At the SevenNet-0+D3(BJ) (machine-learned potential) level, LaLuAl₂O₆ in Imm2 shows a volume of 10.4 Å³/atom.

At the GGA-PBEsol level, Pb₂ZrNbO₆ in P4/mmm (uniaxial strain ε = -1.5% along [110]) shows a volume of 13.6 Å³/atom.

At the SevenNet-l3i5 (machine-learned potential) level, NbWGe₂Si₂ in Cm shows a volume of 14.9 Å³/atom.

When Ti5Ge3 (P63/mcm) is measured, the volume is 16.06 Å³/atom (diffraction). According to GGA-PBEsol, Ti₅Ge₃ in P6₃/mcm has a volume of 15.7 Å³/atom.